DFT results

Task: estimate the PBEsol result for rock-salt ZrN (-1.5% (001) biaxial strain).
Answer: ρ(300 K) 10.2 μΩ cm
As measured, unstrained ZrN (cubic (A1), Fm-3m) has a resistivity of 13.6 μΩ cm.

Task: estimate the PBE result for B2 TaW.
Answer: near-Fermi-level density of states (DOS, window half-width ≈ 0.2 eV) 0.730 states/eV per atom, average electron speed at the Fermi level 6.772 10⁵ m/s, Drude plasma energy ħω_p averaged over directions 7.927 eV and direction-averaged ρλ 6.236 10⁻¹⁶ Ω m²

Q: What does PBE give for antifluorite Na2Te (external pressure of 2 GPa)?
A: The volume per atom is 30.0 Å³ per atom.
Experimentally, Na2Te (Fm-3m) at ambient pressure has a volume of 32.42 Å³/atom (diffraction).

Q: What does PBEsol give for NbFeSb (F-43m)?
A: The formation energy from the elements is -0.42 eV per atom.

Q: What does PET-OMat-S (machine-learned potential) give for tetragonal GeSi7 (P-4m2)?
A: The average lattice thermal conductivity at 300 K is 61.18 W/(m·K), the κ_lat ⊥ c at 300 K is 70.76 W/(m·K), the κL along the c axis at 300 K is 42.02 W/(m·K) and the direction-averaged lattice contribution to the thermal conductivity at 300 K with every element isotopically pure is 67.30 W/(m·K).

Task: estimate the PBEsol result for tetragonal GaAl3N4 (P-4m2) (+1% strain applied along the [001] axis).
Answer: average Poisson strain -0.348 %

Q: What does PBEsol give for TiCu2Al (Fm-3m) (at 16 GPa)?
A: The incompressibility is 215 GPa.

Q: What does PBEsol give for stishovite (SiO2) (+1% strain applied along the [110] axis)?
A: The energy difference ΔE with respect to the unstrained lattice is 1.291 meV per atom and the uniaxial stress (tension positive) is 5.394 GPa.